Computed values

With r²SCAN+rVV10, we obtain for pyrite-type FeSe₂ a V/N of 15.8 Å³/atom. In the lab, FeSe2 (Pnnm) shows a volume of 16.61 Å³/atom (diffraction).

With DFT-r2SCAN, we obtain for Tl₂InTaS₅ (Cc, no. 9) a V/N of 26.2 Å³/atom.

With DFT-r2SCAN, we obtain for CsMgFeH7 (C2) a V/N of 12.0 Å³/atom.

With DFT-r2SCAN, we obtain for La₂SiO₄ (P1̄, no. 2) a V/N of 16.4 Å³/atom.